At the DFT-PBEsol level, CuPt-ordered GaInSb2 in R3m shows a volume of 31.6 Å^3/atom.
In experiments on GeTe (Fm-3m), the volume is 27.27 Å³/atom (diffraction). According to WC, cubic GeTe in Fm-3m has a volume of 26.3 Å^3/atom.
At the DFT-PBE level, Cd2Zr in I4/mmm ((001) in-plane biaxial strain of +1.5%) shows a volume of 22.1 Å^3/atom.
At the PBE+U level, TiFeCsO4 in Imm2 shows a volume of 20.6 Å^3/atom.
At the DFT-PBE level, MoTiN2 in P-3m1 shows a volume of 9.9 Å^3/atom.
According to DFT-PBEsol, Pt2SrAs2 in P4/nmm ((100) in-plane biaxial strain of -0.8%) has a volume of 19.5 Å^3/atom.
According to DFT-PBE, MoH in P4_2/mmc has a volume of 9.5 Å^3/atom.
At the PBE+D3(BJ) level, In4TeSe2S in P3m1 shows a volume of 29.9 Å^3/atom.
At the MACE-MPA-0 (machine-learned potential) level, Ti2NbZrO8 in C222 ((010) in-plane biaxial strain of +1.6%) shows a volume of 13.3 Å^3/atom.
At the revPBE level, Mg2SSe in Pmn2_1 shows a volume of 26.2 Å^3/atom.
At the PET-OMat-S (machine-learned potential) level, CsKHfF6 in P3m1 (+1.2% biaxial strain in the (0001) plane) shows a volume of 19.5 Å^3/atom.
According to SevenNet-0 (machine-learned potential), Ni5AuZn6 in Pmmm (+1% biaxial strain in the (100) plane) (remark: doubtful: it relaxed to a cell whose proportions differ from the given one's by over 8%) has a volume of 12.8 Å^3/atom.
According to MACE-MPA-0 (machine-learned potential), Ag3Ni2Sr in P6/mmm ((0001) in-plane biaxial strain of +1%) has a volume of 19.7 Å^3/atom.
At the CHGNet 0.3.0 (machine-learned potential) level, GeNi2O4 in Fd-3m shows a volume of 10.3 Å^3/atom.
At the GFN1-xTB (tight binding) level, SnSi3 in P-3m1 ((10-10) in-plane biaxial strain of -1%) shows a volume of 23.8 Å^3/atom.
According to DFT-PBEsol, AlGa3As4 in Cm (+3% [001] uniaxial strain) has a volume of 23.3 Å^3/atom.
According to RPBE, MoRh in P4/mmm has a volume of 15.0 Å^3/atom.
At the PET-OMat-S (machine-learned potential) level, Nb2CN in C2/m ((001) in-plane biaxial strain of -3%) shows a volume of 10.9 Å^3/atom.
According to GFN1-xTB (tight binding), Al5PAs4 in R3m has a volume of 21.6 Å^3/atom.
According to DFT-PBE, Al3B2P3Sb2 in R3m (under an applied pressure of 4 GPa) has a volume of 19.1 Å^3/atom.
At the PET-OMAD-S+D3(BJ) (machine-learned potential) level, AsCl3 in R-3 (under an applied pressure of 1 GPa) shows a volume of 24.0 Å^3/atom.
According to DFT-PBE, PtIr in C2/m (under an applied pressure of 6 GPa) has a volume of 14.8 Å^3/atom.
At the DFT-PBE level, NiFeB2 in Pmc2_1 (-1.5% [100] uniaxial strain) shows a volume of 7.9 Å^3/atom.
According to DFT-PBE, CoRu2Ta in P4/mmm has a volume of 13.9 Å^3/atom.
At the DFT-PBE level, AlCuTe2 in R3m shows a volume of 29.0 Å^3/atom.
At the DFT-PBE level, Hg2MgCdSTe3 in Pmm2 shows a volume of 33.0 Å^3/atom.
According to rigid-ion Morse (force field), Zn3Mg2O5 in Imm2 ((010) in-plane biaxial strain of -0.5%) has a volume of 11.8 Å^3/atom.
According to PBE+D3(BJ), VHfSSe3 in P3m1 (+0.5% [1-100] uniaxial strain) has a volume of 21.0 Å^3/atom.
At the PBE+D4 level, LiAgClBr in P3m1 ((10-10) in-plane biaxial strain of +3%) shows a volume of 26.4 Å^3/atom.
At the DFT-PBE level, Zn3Mg2Se5 in R3m shows a volume of 24.9 Å^3/atom.
Experimentally, AlAs (F-43m) has a volume of 22.67 Å³/atom (diffraction). According to PBE+D3(BJ), B1 AlAs has a volume of 17.9 Å^3/atom.
At the PET-OMat-S (machine-learned potential) level, AlAgCs2Br6 in Fm-3m shows a volume of 32.7 Å^3/atom.